IO3Se8Te3 (P1), far configuration; N12; computed largest gap near EF: 0.560 eV; computed E_LUMO − E_HOMO: 0.560 eV
C6N6NiPt (Fm-3m), neutral C on the N site (CN), periodic cell with 28 atoms; HSE06 (remark: doubtful); computed largest gap near EF: 1.817 eV
Al4AsP2Sb (I-4); HSE06; computed largest gap near EF: 1.828 eV; computed E_LUMO − E_HOMO: 1.828 eV
Br3ClH2Sc2 (P3m1), neutral vacant Sc site (VSc) (site 1 of 2), periodic cell with 32 atoms; DD-r²SCANH; computed largest gap near EF: 2.432 eV; computed E_LUMO − E_HOMO: 2.432 eV; cell spin magnetic moment: 1 μ_B; max. atomic spin moment ms: 0.410 μ_B
double perovskite GeLa2MgO6, substitutional Nb on the Ge site (NbGe), 1 out of 4; RS-DDH; computed largest gap near EF: 3.458 eV; computed E_LUMO − E_HOMO: 2.604 eV; cell spin magnetic moment: 1 μ_B; max. atomic spin moment ms: 0.488 μ_B
LuO6Pb2Sb (C2/m), neutral H in an interstitial position (H_i), periodic cell with 30 atoms; TPSSh (remark: doubtful: the cell's symmetry or starting geometry may have kept it from a lower structure); computed largest gap near EF: 1.195 eV; computed E_LUMO − E_HOMO: 1.126 eV; cell spin magnetic moment: 1 μ_B; max. atomic spin moment ms: 0.278 μ_B
Al3As3InP (P3m1), neutral Al on the In site (AlIn), periodic cell with 32 atoms; SCAN+rVV10; computed largest gap near EF: 1.546 eV; computed E_LUMO − E_HOMO: 1.546 eV
Br9Nb2S4Tl5 (C2/m), substitutional In on the Tl site (InTl) (6-fold site), 1 out of 10; optB88-vdW; computed largest gap near EF: 1.713 eV; computed E_LUMO − E_HOMO: 1.713 eV
CdHg3Te7Zn3 (R3m), neutral Hg on the Zn site (HgZn) (site 1 of 3), periodic cell with 42 atoms; HSE06; computed largest gap near EF: 0.692 eV; computed E_LUMO − E_HOMO: 0.692 eV
BaO8V3 (P21/m); r2SCAN (remark: doubtful); computed largest gap near EF: 1.484 eV
orthorhombic CaZrO3 (Pnma); TASK; computed largest gap near EF: 5.256 eV; computed E_LUMO − E_HOMO: 5.256 eV
silver aluminate (P63/mmc); HSE06; computed largest gap near EF: 2.932 eV; computed E_LUMO − E_HOMO: 2.932 eV [observed: AgAlO2 (Pna21): band gap 2.95 eV (powder)]
FeAsO4 (P-1), Mn substituting for Fe, 1 in 10; PBEsol; computed largest gap near EF: 0.663 eV; computed E_LUMO − E_HOMO: 0.663 eV
SrPb3S4 (Cmmm), Sb substituting for S (next to 5 Pb and 1 Sr), 1 in 16; r²SCAN+rVV10; computed largest gap near EF: 0.853 eV; computed E_LUMO − E_HOMO: 0.000 eV
Bi2Si3O9 (P63/m), Hg substituting for Bi, 1 in 4; HSE06; computed largest gap near EF: 3.040 eV; computed E_LUMO − E_HOMO: 0.212 eV; cell spin magnetic moment: 1 μ_B; max. atomic spin moment ms: 0.163 μ_B
cobalt phosphosulfide (Pca21); HSE06; computed largest gap near EF: 2.089 eV; computed E_LUMO − E_HOMO: 2.089 eV [observed: CoPS (pyrite-type derivative, tetragonal): band gap 0.4 eV (298 K)]